When the (010) surface plane of Al₃BNP₃ (No. 8) (slab thickness = 7.0 Å) is calculated with DFT-HSE06, the surface energy is 0.58 J m-2.
When V₂Ni₁₀AsP (No. 139) is calculated with DFT-r2SCAN, the formation energy per atom is -0.23 eV atom⁻¹.
When rock-salt CaTe (No. 225) is calculated with r²SCAN+D4, the volume is 32.2 A^3/atom. Experiment gives it a volume of 31.93 Å³/atom (diffraction).
When Hf₂PtS₂TeSe₃ (No. 8) is calculated with rev-vdW-DF2 (remark: doubtful: the gap is so narrow that the bands may be inverted), the reciprocal of the direction-averaged inverse hole effective mass is 0.315 m₀.
We ran PET-OMat-S (machine-learned potential) on Sr₄Cu₄BiSb₃ (No. 44) and found that its K0 is 45 GPa.
We ran WC on neutral V_In in La₂Zn₂In (No. 127) (30-atom supercell, referenced to the pure elements) (remark: doubtful: it includes the strain energy of another functional's geometry) and found that its E_f is 2.58 eV.
When W substituting for V (site 1 of 2) in TaV3Mo4 (Pmmm) (1 in 12) is calculated with DFT-PBEsol, the ΔE_sub is -0.02 eV.
We ran DFT-HSE06 on CdAl₄As₂P₂S (No. 6) and found that its median optical transition energy is 5.622 eV.
We ran DFT-HSE06 on TbRu₄P₁₂ (No. 204) and found that its density of states N(E) averaged over approximately EF ± 0.4 eV is 0.126 states/eV per atom, its spin polarization ratio near the Fermi energy is -1.42 % and its maximum spin magnetic moment on a single atom is 6.035 μ_B.
When the (100) surface plane of Ni₃Ge (No. 59) (slab thickness = 8.1 Å) is calculated with DFT-r2SCAN, the surface energy is 1.72 J m-2.
We ran DFT-HSE06 on Co₃Ag (No. 59) and found that its volume is 13.8 A^3/atom.
We ran HISS on a (100) film of AgBS2 (about 13 Å thick (on the ordered crystal's own axes)) and found that its calculated Eg is 2.77 eV.
When O_N (next to 4 Al and 2 In) in Sc₂InAl₃N₆ (No. 25) (1 in every 24 substituted) is calculated with MACE-MPA-0 (machine-learned potential), the ΔE_sub is -3.04 eV.
When Rb₂MnF₅ (No. 123) is calculated with B3PW91 (remark: not the ground state), the calculated Eg is 3.15 eV.
We ran DFT-PBEsol on LaCuIn (No. 189) and found that its density of states N(E) averaged over approximately EF ± 0.2 eV is 0.668 states/eV per atom, its Hill-averaged shear modulus GH is 27.32 GPa, its Young's modulus (Voigt–Reuss–Hill average) is 72.35 GPa, its elastic tensor component C11 is 97.46 GPa, its elastic tensor component C12 is 34.76 GPa and its elastic tensor component C13 is 69.68 GPa.
When neutral V_Se in a sheet of HgSe (supercell size: 32 atoms) is calculated with DFT-PBEsol (remark: doubtful), the valence band maximum below the vacuum level is 5.23 eV.